First-principles data

BiCd15Se16 (Im-3m) by B3LYP → density 6.64 g/cm³, energy above competing phases 224 meV/atom
TiV (P2_1/m) by r2SCAN+rVV10 → calculated band gap 0.0 eV
Mg8Hg7SnO16 (C2/m) by r2SCAN → electronic permittivity by r2SCAN 9.42
TiPdSb (F-43m), (110) surface by r2SCAN+rVV10 → surface energy 1.2 J/m2
Co8InB15O32 (P1) by r2SCAN+U → largest atomic moment 2.65 μB, magnetisation 0.00 T, lead of parallel spins over the best other order -4.7 meV per magnetic atom
CsFeMo2O8 (P-3m1) by r2SCAN+U → density 3.71 g/cm³, energy above competing phases -11 meV/atom
ZnWN2 (P6_3/mmc) by HSE06+D3 → calculated least direct gap 2.51 eV, calculated band gap with spin-orbit coupling 1.03 eV, density 12.12 g/cm³, energy above competing phases -66 meV/atom
MgAg4In (C2/m) by r2SCAN → density 8.68 g/cm³, energy above competing phases 5 meV/atom, cohesive energy 2.70 eV/atom, states at Fermi level 0.25 per eV per atom
Si28C3N (I-43m) by B3LYP → net magnetic moment 0.0 μB/atom
rosiaite-type calcium metaantimonate by an optimally tuned hybrid with spin-orbit coupling → calculated band gap 5.8 eV; vs lab value: band gap 5.0 eV (powder, optical)
skippenite (Bi2TeSe2) (R-3m) by r2SCAN+rVV10 → calculated band gap of a free layer 1.47 eV
HfWO4 (Cmmm), (010) surface by r2SCAN → work function 3.6 eV
Sc6AsSe5(131) surface (C2/m) by r2SCAN → work function 3.1 eV
LiNiSbO4 (Imma), (110) surface, slab: large by the study of adsorption in HSE06 (starting from r2SCAN's structures) → adsorption energy of OH by HSE06 0.73 eV
Y3AlN (Pm-3m) by r2SCAN+rVV10 → volume 22 Å³/atom
BiAsSe3 (Pnma) by optB86b-vdW → volume 26 Å³/atom
CaAl2O4 (P21/c) by SCAN → net magnetic moment 0.0 μB/atom
CuInSiS4 (I-4), neutral S vacancy by r2SCAN → change of the net moment by a vacancy 0.00 μB
LaBiOS2 (P4/nmm) by HSE06 → calculated least direct gap 1.24 eV, calculated band gap with spin-orbit coupling 0.67 eV; vs lab value: band gap 1.0 eV (tetragonal layered, CeOBiS2 type, powder, diffuse reflectance)
U2Ni21B6 (Fm-3m) by r2SCAN → formation energy -0.3 eV/atom
Mg2SnGeN4 (Pmn2_1) by HSE06, of the electrons alone, at long wavelengths → refractive index 2.198, birefringence 0.135
calcium orthotellurate(001) surface (P2_1/c) by r2SCAN+rVV10 (remark: from the mean of two faces 1.0 eV apart; about 1.6 eV less on a face of like energy) → semilocal electron affinity 1.18 eV, semilocal ionisation energy 5.82 eV
huebnerite manganese tungstate by r2SCAN+U → density 7.22 g/cm³, energy above competing phases -96 meV/atom; vs lab value: density 7.12 g/cm³ (huebnerite, specific gravity)
Sr7Pb3N2 (Cmmm) by r2SCAN → bulk modulus 39 GPa
BaNd2NiO5 (Immm) by r2SCAN+U → density 7.00 g/cm³, energy above competing phases -9 meV/atom
boron sulfide (P2_1/c) by r2SCAN+rVV10 → volume 20 Å³/atom; vs lab value: volume 20.04 Å³/atom (diffraction)
Mg3HgTe4 (I-42m) by r2SCAN+rVV10 → formation energy -0.8 eV/atom
Ga2Sb2Te5 (P-3m1) by LDA → formation energy -0.1 eV/atom
ilmenite zinc metastannate by HSE06 → calculated least direct gap 3.48 eV; vs lab value: band gap 3.7 eV (powder, optical absorption)
sulvanite-type copper tantalum telluride(110) surface by r2SCAN → surface energy 0.5 J/m2
MoGeAs (C2/m) by r2SCAN → volume 17 Å³/atom
NaCr3O8 (C2/m) by r2SCAN+U → density 3.24 g/cm³, energy above competing phases -22 meV/atom